## SnTe$_{0.1}$Se$_{0.9}$ (space group Pnma, No. 62), randomly mixed alloy
r²SCAN+rVV10 results
V/N: 27.7 Å3/atom

## PuAg$_{3}$Br$_{8}$ (space group R-3m, No. 166)
r²SCAN+rVV10 results
V/N: 28.8 Å3/atom

## Fe$_{2}$La$_{2}$I (space group P6$_{3}$/mmc, No. 194)
r²SCAN+rVV10 results
V/N: 26.6 Å3/atom
lab value: volume = 26.19 Å³/atom (293 K, diffraction)

## La0.5Bi0.5VO4 (space group I41/amd), random alloy
r²SCAN results
V/N: 14.8 Å3/atom

## Pb0.733Sc0.267Se (space group Fm-3m), random alloy
r²SCAN+rVV10 results
remark: The cell didn't keep the structure that is given, since its atoms moved up to 1.1 Å from their sites and it was strained by 9%, so its values are those of a distorted form
V/N: 27.9 Å3/atom

## Ti$_{0.5}$V$_{1.5}$O$_{3}$ (space group C2/c, No. 15), randomly mixed alloy
r²SCAN+U results
V/N: 10.3 Å3/atom

## Y$_{3}$Ga$_{0.75}$Al$_{0.25}$C (space group Pm-3m, No. 221), randomly mixed alloy
r²SCAN results
V/N: 22.9 Å3/atom

## Lu2Ru0.25Ti1.75O7 (space group Fd-3m), random alloy
r²SCAN results
remark: The cell didn't keep the structure that is given, since the atoms of one kind of site moved 0.18 Å together, so its values are those of a distorted form
V/N: 11.4 Å3/atom

## RhBiS$_{2}$ (space group P3m1, No. 156)
r²SCAN+rVV10 results
V/N: 20.9 Å3/atom

## sulvanite (VCu$_{3}$S$_{4}$)
r²SCAN results
V/N: 19.4 Å3/atom
lab value: volume = 19.59 Å³/atom (diffraction)

## FeNi$_{2}$O$_{4}$ (space group Fd-3m, No. 227)
r²SCAN+U results
V/N: 10.1 Å3/atom

## Ag$_{0.75}$Cu$_{2.25}$PSe$_{4}$ (space group Pmn2$_{1}$, No. 31), randomly mixed alloy
r²SCAN results
V/N: 21.4 Å3/atom

## LaP$_{0.511}$Sb$_{0.489}$ (space group Fm-3m, No. 225), randomly mixed alloy
r²SCAN+rVV10 results
V/N: 31.1 Å3/atom

## Ta5Si2.25Ga0.75 (space group I4/mcm), random alloy
r²SCAN results
V/N: 16.0 Å3/atom

## Ca$_{3}$Ge$_{2}$P$_{4}$ (space group P2$_{1}$/c, No. 14)
r²SCAN results
V/N: 22.7 Å3/atom
lab value: volume = 22.60 Å³/atom (diffraction)

## BeSe$_{0.754}$Te$_{0.246}$ (space group F-43m, No. 216), randomly mixed alloy
r²SCAN results
V/N: 18.5 Å3/atom

## TlP$_{2}$ (space group P2$_{1}$/c, No. 14)
r²SCAN+rVV10 results
V/N: 25.3 Å3/atom

## Ti$_{3}$Si$_{0.214}$Ge$_{0.786}$C$_{2}$ (space group P6$_{3}$/mmc, No. 194), randomly mixed alloy
r²SCAN results
V/N: 12.2 Å3/atom

## GaSb$_{0.022}$N$_{0.978}$ (space group F-43m, No. 216), randomly mixed alloy
r²SCAN results
V/N: 11.6 Å3/atom

## T′-type Ni$_{2}$La$_{3}$O$_{6}$
r²SCAN results
V/N: 13.8 Å3/atom
lab value: volume = 13.83 Å³/atom (298 K, diffraction)

## Cr$_{0.75}$W$_{0.25}$B (space group I4$_{1}$/amd, No. 141), randomly mixed alloy
r²SCAN results
V/N: 8.9 Å3/atom

## TiCuBi (space group Pmma)
r²SCAN+rVV10 results
V/N: 20.7 Å3/atom

## Ca2NBr (space group R-3m)
r²SCAN results
V/N: 20.3 Å3/atom

## GdTi0.75Ga0.25O3 (space group Pnma), random alloy
r²SCAN+U results
V/N: 11.7 Å3/atom